CoNiCuAl3 (P3m1), +0.8% biaxial strain in the (11-20) plane by LDA -> calculated E_gap 0.00 eV
ordered Cs0.25Rb0.75I2 (Cm) by HSE06 -> calculated E_gap 1.69 eV
CaHe2SnF6 (Fm-3m) by MS2 -> calculated E_gap 6.65 eV
Cu-Sn compound Cu3Sn (I4/mmm) by SG4 -> calculated E_gap 0.00 eV; vs measured: Cu3Sn (phase not stated): band gap 0 eV (a metal, no gap)
ordered Cd0.25Mg0.75Te0.25S0.25Se0.5 (Amm2) by PBEsol -> calculated E_gap 1.18 eV
Mg2SiGeO6 (C2/m) by DD-r²SCANH -> calculated E_gap 7.34 eV
KTlH2Br4 (I422), constrained to the KTlH2Cl4 lattice by r2SCAN -> calculated E_gap 3.66 eV
BiSb3STe5 (Pm) by HISS+SOC (remark: doubtful: the gap is so narrow that the bands may be crossed or inverted) -> calculated E_gap 0.11 eV
aluminum nitride AlN (P42/mnm), external pressure of 6 GPa by OFR2 -> calculated E_gap 4.08 eV; vs measured: AlN (phase not stated) at ambient pressure: band gap 6.2 eV (298 K, second group's measurement, ±0.1 eV, optical absorption)
baddeleyite-type NbNO (P21/c) by r2SCAN -> calculated E_gap 1.99 eV; vs measured: NbNO (P21/c): band gap 2.1 eV (film)
zinc-blende AlP (F-43m), uniaxial [110] strain of +1% by AM05 -> calculated E_gap 1.46 eV; vs measured: unstrained AlP (zincblende, F-43m): band gap 2.45 eV (298 K, indirect)
chalcopyrite ZnGeP2 (I-42d), -1% biaxial strain parallel to (001) by HSE06 -> calculated E_gap 1.89 eV; vs measured: unstrained ZnGeP2 (I-42d): band gap 2.05 eV (experimental pseudodirect gap quoted from Landolt-Börnstein)
K2TeO3 (P321) by DD-r²SCANH -> calculated E_gap 6.47 eV
RbNaZn2P2 (P4mm) by DD-RSH-CAM -> calculated E_gap 1.44 eV
Al-Cu compound AlCu3 (P4/mmm) by LDA -> calculated E_gap 0.00 eV
Mg-Ru-Ga compound MgRuGa (Pmmm), +1.6% biaxial strain parallel to (100) by SG4 -> calculated E_gap 0.00 eV